Computed values

crystal; symmetry; case; method; remark; result; experimental value
silver gallium telluride; P21/c; -; r²SCAN; -; volume 30.1 Å³ per atom; AgGaTe2 (I-42d): volume = 29.51 Å³/atom (diffraction)
TaCo2In; Fm-3m; -; r²SCAN; -; net magnetic moment μ 0.50 μB/atom; -
Ba3SSe2; P-3m1; N_S defect, 1 in every 4 substituted; DFT-LDA; doubtful: it includes the strain energy of another functional's geometry; substitution energy E_sub 4.70 eV; -
Ba2Ag3GaAl4; C222; Ca_Ba defect, 1 in every 6 substituted; r²SCAN+D3(BJ); doubtful: it includes the strain energy of another functional's geometry; substitution energy E_sub -0.04 eV; -
Y6SnP2S3; P-1; H_i (q = 0) defect, 36-site supercell, all Δμ = 0 relative to the elemental phases; GGA-PBEsol; -; formation enthalpy 0.27 eV; -
stannite Cu2HgGeS4; I-42m; Pt substituting for Cu, 1 in 8; r²SCAN+rVV10; -; substitution energy E_sub 1.82 eV; -
K5PdO2I; P4/mmm; Ba_K defect (14-fold site), 1 in every 20 substituted; HSE; -; "theoretical largest energy gap near the Fermi level 1.506 eV; theoretical E_LUMO − E_HOMO 0.000 eV"; -
GaAl5(11-20) slab; P-6m2; 7.1 Å slab; GGA-PBEsol; -; "average nearest-neighbor distance ⟨d_NN⟩ 2.753 angstrom; slab thickness between the outermost nuclei 6.069 angstrom; shortest interatomic contact 2.731 angstrom"; -